First-principles data

Compound, Symmetry, System, measured, Method, Remark, Result
N₂OSnV₄, "P6̄m2, #187", lattice parameters set to Ti₄SnN₂O values, -, HSE06, -, electronic density of states near the Fermi level (within about 0.2 eV) 0.553 states/eV per atom
AgInMg₂Te₄, "I4̄2m, #121", -, -, LDA, -, harmonic mean of the directional hole effective masses 0.227 mₑ
LaPdIn2, Fm-3m, -, LaPdIn2 (Cmcm): volume 23.24 Å³/atom (diffraction), PET-OMAD-S (machine-learned potential), -, volume 22.7 Å^3/atom
Cu₃Ta, "Pm3̄m, #221", lattice parameters set to TaCo₃ values, -, rev-vdW-DF2, -, electronic density of states near the Fermi level (within about 0.2 eV) 1.370 states/eV per atom; avg. Fermi velocity v_F 2.518 10⁵ m/s
Au₄W, "R3̄m, #166", -, -, PET-OMat-S (machine-learned potential), -, stiffness matrix element C44 16.98 GPa; Poisson's ratio ν_H in the Hill approximation 0.462; isotropic aggregate V_P 3.052 km/s; polycrystalline transverse sound velocity 0.807 km/s; θ_D from elastic constants 105.8 K
AuPdTi₄, "Cmmm, #65", -, -, HISS, -, computed band gap 0.00 eV
Rb2NaInI2Cl2, P2/m, -, -, LDA, -, harmonic mean of the directional hole effective masses 1.165 mₑ
N₃Ta₂W, "P6̄2c, #190", lattice parameters set to Ta₂NbN₃ values, -, HSE06, without LO-TO splitting, highest phonon wavenumber at q = 0 (without LO–TO splitting) 684 cm⁻¹
PbFCl-type FLaSe, -, -, -, PBEsol, -, stiffness matrix element C13 69.80 GPa; stiffness matrix element C33 121.0 GPa; stiffness matrix element C44 45.23 GPa; Poisson's ratio ν_H in the Hill approximation 0.298; isotropic aggregate V_P 4.736 km/s; polycrystalline transverse sound velocity 2.539 km/s
Au₆Sb₃SeTe₂, "Cm, #8", -, -, mBEEF, -, computed band gap 0.00 eV
ClSSb, "P3m1, #156", -, -, HSE06+D3(BJ), -, computed band gap 1.75 eV
MgO₄Zn₃, "Cmmm, #65", -2.4% [100] uniaxial strain, "MgO4Zn3 (alloy, P63mc): band gap 3.83 eV (film, optical absorption)", RS-DDH, -, computed min. direct gap 3.574 eV
YRh3P, I4mm, -, -, PBEsol, -, formation energy -0.93 eV atom⁻¹
AlCuNiTi, "F4̄3m, #216", -, -, optB86b-vdW, without LO-TO splitting, highest phonon wavenumber at q = 0 (without LO–TO splitting) 305 cm⁻¹
Cd₅Ni₄Pd₂Zn, "I4/mmm, #139", 1.5 GPa, -, PBEsol, -, frequency of the lowest Γ-point optical mode (negative values denote imaginary frequencies) 76.24 cm⁻¹
AsIn₄PSb₂, "Cm, #8", -, -, r2SCAN0, -, volume 30.2 Å^3/atom
Cl₆Na₂Th, "P3̄1m, #162", -, -, PET-OMat-S+D3(BJ) (machine-learned potential), -, formation energy -2.29 eV atom⁻¹
MnPbSr₂Te₄, "P2/m, #10", -, -, HSE06, -, formation energy -1.20 eV atom⁻¹
L21 Au₂InZr, -, -, -, PBEsol, -, intrinsic resistivity at 300 K 25.0 μΩ·cm
Al₂Ti, "Cmmm, #65", -, volume 16.09 Å³/atom (diffraction), LDA, -, volume 15.2 Å^3/atom
In₄P₃Sb, "Amm2, #38", ε_biax = +1.5% in the (100) plane, -, GFN1-xTB (tight binding), -, volume 28.7 Å^3/atom
Sn2AsI, R-3m, on the lattice of Pb2AsI, -, PET-OMAD-S (machine-learned potential), without LO-TO splitting, highest phonon wavenumber at q = 0 (without LO–TO splitting) 113 cm⁻¹
C₂CrMoTiV, "P4mm, #99", -, -, MACE-MPA-0 (machine-learned potential), -, frequency of the lowest Γ-point optical mode (negative values denote imaginary frequencies) 168.7 cm⁻¹
Al₃As₂GaPSb, "P1, #1", -, -, SevenNet-0+D3(BJ) (machine-learned potential), -, bulk modulus B 72 GPa